Calculated properties

When Nd₂O₂Se (space group P-3m1) is calculated with MACE-MPA-0 (machine-learned potential), the ΔE_f is -3.12 eV atom⁻¹.

When W3MoSe8 (space group Imm2) (-2.25% biaxial strain in the (010) plane) is calculated with TPSS (remark: doubtful), the average electron effective mass is 0.40 m_0.

We ran DFT (PBEsol) on Ga₃InAs₃Sb (space group Amm2) (strained +4.5% in shear between [010] and [100]) and found that its lowest zone-centre optic mode frequency (negative when imaginary) is 43.38 cm^-1.

We ran DFT (PBE) on NbTaLi₂O₆ (space group C2) (biaxially strained by -0.75% in the (001) plane) and found that its average volume per atom is 12.3 Å³ per atom.

We ran DFT (PBE) on Ga₃InCu₄O₈ (space group P-3m1) (biaxially strained by +3% in the (0001) plane) and found that its a is 3.196 Å, its unit cell dimension c is 22.95 Å, its calculated density is 5.774 g/cm³, its ⟨d_NN⟩ is 1.922 Å, its shortest bond length from Cu to its first coordination sphere is 1.860 Å and its maximum distance from Cu to its first-shell neighbors is 1.862 Å.

We ran GFN1-xTB (tight binding) on ordered Si₀.₅Ge₀.₂₅Sn₀.₂₅ (space group P-4m2) (uniaxial [001] strain of -1%) and found that its average volume per atom is 24.9 Å³ per atom.

When BaPb2Ti3O9 (space group Cmmm) is calculated with SevenNet-0 (machine-learned potential), the average volume per atom is 12.7 Å³ per atom.

When ZnSrO₂ (space group P4/mmm) is calculated with MACE-MPA-0 (machine-learned potential), the lowest zone-centre optic mode frequency (negative when imaginary) is -227.9 cm^-1.

When Ba2LaCu3O7 (space group Pmmm) (-1.5% biaxial strain in the (001) plane) is calculated with PET-OMAD-S (machine-learned potential), the strain energy per atom is 4.910 meV per atom and the average in-plane stress (σ_xx + σ_yy)/2 (tensile > 0) is -3.978 GPa.

We ran DFT (PBEsol) on Zn2SeTe (space group R3m) (+2% uniaxial strain along [0001], other dimensions held) and found that its strain energy per atom is 2.942 meV per atom and its σ (uniaxial, tension positive) is 2.017 GPa.

When Al₂TiBi₃O₉ (space group P4/mmm) is calculated with SCAN (remark: doubtful: it includes the strain energy of another functional's geometry), the ΔE_f is -2.21 eV atom⁻¹.

When NbSc₂MgO₆ (space group R32) is calculated with SevenNet-l3i5 (machine-learned potential), the ΔE_f is -2.83 eV atom⁻¹.

We ran PBE+D4 on ordered In₀.₈₇₅Ga₀.₁₂₅As (space group Pm) and found that its average volume per atom is 28.1 Å³ per atom.

We ran hybrid DFT (HSE06) on SnPb₄Se₅ (space group I4/mmm) (uniaxial [001] strain of +1.6%) and found that its calculated minimum direct band gap is 0.525 eV.

When Pt₂Ge (space group P6₃/mmc) (pressure: 1.5 GPa) is calculated with DFT (PBEsol), the density of states N(E) averaged over approximately E_F ± 0.2 eV is 0.539 states/eV per atom.

We ran optB88-vdW on 1T-TaSe₂ (+2% biaxial strain in (0001), no Poisson relaxation) and found that its lowest zone-centre optic mode frequency (negative when imaginary) is 120.9 cm^-1.

We ran DFT (PBE) on Co₄NaKSe₄ (space group C2/m) and found that its density of states N(E) averaged over approximately E_F ± 0.2 eV is 0.792 states/eV per atom, its spin polarisation of the electronic states near the Fermi level is 29.57 % and its largest on-site spin moment is 0.950 μ_B.

When SnC (space group P6₃mc) is calculated with GLLB-SC, the hole conductivity effective mass (directional harmonic mean) is 0.223 m_0.

When ScBN₂ (space group P-3m1) is calculated with rev-vdW-DF2, the ΔE_f is -0.24 eV atom⁻¹.

When MgCdZn2O4 (space group P3m1) (+0.75% biaxial strain in the (0001) plane) is calculated with DFT (PBEsol), the a is 3.341 Å, the unit cell dimension c is 10.73 Å, the calculated density is 5.305 g/cm³, the ⟨d_NN⟩ is 1.994 Å, the shortest bond length from Cd to its first coordination sphere is 2.144 Å and the maximum distance from Cd to its first-shell neighbors is 2.221 Å.

We ran MACE-MPA-0 (machine-learned potential) on Bi₂MnY (space group I4/mmm) and found that its elastic constant C44 is 16.78 GPa.

When HfB₁₂ (space group Fm-3m) is calculated with DFT (PBEsol), the calculated density is 5.154 g/cm³, the ⟨d_NN⟩ is 1.752 Å, the a is 7.351 Å and the ⟨d⟩ from the Hf site to its 24 NNs is 2.730 Å. In experiments on HfB12 (Fm-3m), a = 7.377 Å.

We ran DFT (r2SCAN) on AlW₂N₃ (space group P-6m2) and found that its calculated density is 12.29 g/cm³, its ⟨d_NN⟩ is 2.153 Å, its a is 2.834 Å, its unit cell dimension c is 8.479 Å and its ⟨d⟩ from the Al site to its 6 NNs is 2.128 Å.

We ran DFT (r2SCAN) on Pt4SiSn3 (space group Pm) and found that its ΔE_f is -0.54 eV atom⁻¹.